First-principles data

* MgNi2B2 (I4/mmm): r2SCAN formation enthalpy -0.3 eV atom⁻¹
* CoGe2Mn2 (P-6m2, hexagonal): r2SCAN formation enthalpy -0.2 eV atom⁻¹
* Ce3Co5Ni (Imma, orthorhombic): PBE formation enthalpy -0.3 eV atom⁻¹
* Mn2O3F (Amm2): r2SCAN+rVV10 formation enthalpy -2.3 eV atom⁻¹
* Cs2S (Fm-3m, cubic): r2SCAN formation enthalpy -1.2 eV atom⁻¹ [measured: Cs2S (Pnma): formation enthalpy = -339 kJ/mol, or -1.17 eV/atom (298 K)]
* P4RuV3 (Pmna, orthorhombic): r2SCAN formation enthalpy -0.8 eV atom⁻¹
* AgH2Lu (P4mm, tetragonal): r2SCAN formation enthalpy -0.3 eV atom⁻¹
* Ba2Na2O6 (I2_13, cubic): r2SCAN formation enthalpy -1.6 eV atom⁻¹
* C3Nb4 (Pm-3m, cubic): r2SCAN formation enthalpy -0.5 eV atom⁻¹
* As4Fe3Ni4 (I-42m, tetragonal): r2SCAN formation enthalpy -0.2 eV atom⁻¹
* CaCd2P2 (P-3m1, trigonal): PBE formation enthalpy -0.6 eV atom⁻¹
* CuScSn (R3m, rhombohedral): r2SCAN formation enthalpy -0.6 eV atom⁻¹
* B8GdY (Cmmm, orthorhombic): r2SCAN formation enthalpy -0.7 eV atom⁻¹
* LiAl(SO4)2 (C2): r2SCAN formation enthalpy -2.0 eV atom⁻¹
* Ba3Mn2O8 (R-3m): PBE formation enthalpy -2.3 eV atom⁻¹
* NaSn2As2 (R-3m): r2SCAN+rVV10 formation enthalpy -0.3 eV atom⁻¹
* O3SrTe (P2_13, cubic): PBE formation enthalpy -1.9 eV atom⁻¹
* Ir2Lu (R-3m, rhombohedral): PBE formation enthalpy -0.8 eV atom⁻¹
* Ti3Nb2WAl2 (R3m): r2SCAN formation enthalpy -0.2 eV atom⁻¹
* In3LiP2Te2 (P-4m2, tetragonal): HSEsol formation enthalpy -0.5 eV atom⁻¹
* F4LiNi (P2_1/c, monoclinic): r2SCAN+U formation enthalpy -2.3 eV atom⁻¹
* HfLi2O6Te (R3, rhombohedral): r2SCAN+D3 formation enthalpy -2.4 eV atom⁻¹
* BLiO2 (Pna2_1, orthorhombic): HSE06 formation enthalpy -2.5 eV atom⁻¹ [measured: BLiO2 (P21/c): formation enthalpy = -1032.2 kJ/mol (298.15 K)]
* B2Cr3O8 (P-1, triclinic): PBE formation enthalpy -2.1 eV atom⁻¹
* RbAg2F6 (Aea2): r2SCAN formation enthalpy -1.7 eV atom⁻¹
* LiLu3O5 (P-1, triclinic): r2SCAN formation enthalpy -3.5 eV atom⁻¹
* hexagonal Bi2Ge2Te5 (P-3m1, trigonal): r2SCAN+rVV10 formation enthalpy -0.2 eV atom⁻¹ [measured: formation enthalpy = -210 kJ/mol (powder, 298 K, EMF of concentration cells)]
* CuNaS (P6_3/mmc, hexagonal): r2SCAN formation enthalpy -0.8 eV atom⁻¹
* F5Pd2Rb (Imma, orthorhombic): r2SCAN formation enthalpy -1.9 eV atom⁻¹
* CoGa4ZnZr (P4/mmm, tetragonal), spin-unpolarized: r2SCAN formation enthalpy -0.4 eV atom⁻¹
* Cl2NbSe2 (P-1, triclinic): PBE formation enthalpy -1.0 eV atom⁻¹
* C2Cs2MgO6 (R-3m, rhombohedral): r2SCAN+rVV10 formation enthalpy -2.0 eV atom⁻¹